the (001) MnKS2 surface [C2/c] (film thickness 7.3 Å) was studied in PBE, where its largest on-site spin moment equals 2.712 μ_B.
Al4ZnMnTe8 [P1] was studied in r2SCAN, where its largest on-site spin moment equals 4.291 μ_B.
When NiKF3 (Pm-3m) is measured, the ordered moment is 2.2 μB (cubic, for Ni, 4.2 K). Within LDA+U, cubic perovskite NiKF3 is found to have a largest on-site spin moment of 1.722 μ_B.
the (0001) Fe2O3 surface [R-3c] (film thickness 8.8 Å) was studied in PBEsol (remark: doubtful), where its largest on-site spin moment equals 2.947 μ_B.
Within HSE06, a nanosheet of GaCrS2Br2 [Pmm2] (1-layer-thick film) is found to have a largest on-site spin moment of 3.068 μ_B.
Within HSE06, a nanosheet of SnGeCr2Te6 is found to have a largest on-site spin moment of 3.247 μ_B.
Within PBE, a Cs_Ba center in SrBaO2 [P4/mmm] (on 1 of 8 sublattice sites) is found to have a largest on-site spin moment of 0.131 μ_B.
A V_Al⁰ center in AlCsO2 [Fd-3m] (32 atoms/cell) was studied in PBE, where its largest on-site spin moment equals 0.532 μ_B.
Within r2SCAN+rVV10, AlCrO2Cl2 [Pmm2] is found to have a largest on-site spin moment of 2.395 μ_B.
Experiment gives MnCu2GeS4 (Pmn21) an ordered moment of 4.3 μB (for Mn, neutron diffraction). MnCu2GeS4 [Pmn21] was studied in LDA, where its largest on-site spin moment equals 4.248 μ_B.
A V_As⁰ center in Al4P3As [P-4m2] (biaxial ε_∥ = +1.5% on (001), 32 atoms/cell) was studied in PBE, where its largest on-site spin moment equals 0.046 μ_B.
Within PBE, a Mo_In center (site 2 of 2) in GaIn2ScO6 [R3] (on 1 of 8 sublattice sites) (remark: doubtful) is found to have a largest on-site spin moment of 2.271 μ_B.
Within WC, a nanosheet of PtMnSe4 is found to have a largest on-site spin moment of 3.033 μ_B.
The (001) surface of Sr2MnO4 [I4/mmm] (6.3 Å film) was studied in r2SCAN (remark: not the ground state), where its largest on-site spin moment equals 2.772 μ_B.
A neutral Al vacancy (site 1 of 4) in InAl4Sb5 [Cm] (30-atom cell) was studied in PBE, where its largest on-site spin moment equals 0.091 μ_B.
Within LAK, a Sr_K center in PdK2Cl4 [P4/mmm] (+0.75% biaxial strain in the (001) plane, 1/8 doping) is found to have a largest on-site spin moment of 0.182 μ_B.
Ga2AlTiO6 [R3] was studied in r2SCAN, where its largest on-site spin moment equals 0.901 μ_B.
Within LDA, the (11-20) CrNaSe2 surface [R-3m] (film thickness 5.5 Å) is found to have a largest on-site spin moment of 2.960 μ_B.
the (11-20) CrCdSe2 surface [R3m] (film thickness 4.2 Å) was studied in PBEsol, where its largest on-site spin moment equals 3.562 μ_B.
Within r2SCAN, FeCuBaYO5 [P4mm] is found to have a largest on-site spin moment of 3.909 μ_B.
Within PBE, BaNiSe2 [R-3m] is found to have a largest on-site spin moment of 1.185 μ_B.
spinel Ga2CoO4 was studied in PBE, where its largest on-site spin moment equals 2.538 μ_B.
Within LDA, Al substituting for C in Si2CO6 [C2] (1 in 4) is found to have a largest on-site spin moment of 0.086 μ_B.
In experiments on SrRuO3 (Pnma), the ordered moment is 1.4 μB (perovskite, for Ru, neutron diffraction). Within r2SCAN, SrRuO3 [Pnma] (remark: doubtful: differences from other cells or methods may come from unequal k-meshes, smearings or other settings) is found to have a largest on-site spin moment of 1.145 μ_B.